Formula	Symmetry	System	Theory	Remark	Result	experiment
AlSb	F-43m	+3% biaxial strain in the (110) plane	HSE06@PBE	-	calculated smallest direct gap 1.334 eV	AlSb (F-43m): smallest direct gap 2.22 eV (single crystal, 300 K, p-type, electroreflectance)
trigonal ordered ZrS1.4Se0.6	P3m1	-	PBE+D3(BJ)	-	volume 22.5 Å³ per atom	-
B2 RuAl	-	keeping the RuGa lattice	PET-MAD-S 1.6 (machine-learned potential)	-	shear modulus (Hill average) 100.8 GPa; Young's modulus (Hill average) 256.0 GPa; elastic constant C11 293.9 GPa; elastic constant C12 131.2 GPa; elastic constant C44 116.3 GPa; Poisson's ratio (Hill average) 0.270	unstrained RuAl (Pm-3m): shear modulus 106 GPa (polycrystal, experimental column of Table 8), Young's modulus 271 GPa (polycrystal, experimental column of Table 8), Poisson's ratio 0.28 (polycrystal, experimental column of Table 8)
rhombohedral LiBiPb2O6	R3	-	MACE-MPA-0 (machine-learned potential)	without LO-TO splitting	top optical phonon 567 cm⁻¹	-
orthorhombic In3PAs2	Pmm2	+1% biaxial strain parallel to (001)	GFN1-xTB (tight binding)	-	volume 27.7 Å³ per atom	-
tetragonal Ba2TiPbO6	P4/mmm	-	revPBE	doubtful: it includes the strain energy of another functional's geometry	energy of formation -2.25 eV per atom	-
orthorhombic BeCo2O3	Imm2	-3% biaxial strain parallel to (001)	DFT (PBE)	-	lattice constant a 2.849 Å; lattice constant b 8.819 Å; lattice constant c 4.547 Å; density 5.084 g/cm³; mean distance to the nearest neighbour 1.737 Å; shortest distance from O to its first shell of neighbours 1.635 Å	-
hexagonal Lu2MoN2O2	P-6m2	pressure: 2.5 GPa	HSE06 hybrid DFT	-	calculated band gap 0.00 eV	-
anti-Ruddlesden-Popper Sr4P2O	-	-	r2SCAN meta-GGA	-	lowest optical phonon at the zone centre (negative if imaginary) 56.52 cm⁻¹	-
ilmenite-type MnGeO3	-	[0001] axis strained uniaxially by +2%	PET-OMat-S (machine-learned potential)	-	energy relative to the unstrained cell 2.703 meV/atom; uniaxial stress, positive in tension 3.951 GPa	-
double perovskite Ca3WO6	-	-0.8% biaxial strain parallel to (001)	DFT (PBE)	-	mean electron mass 1.17 electron masses	-
monoclinic Cs2AlGaS4	C2	+2.4% biaxial strain parallel to (001)	MS2	-	mean electron mass 0.42 electron masses	-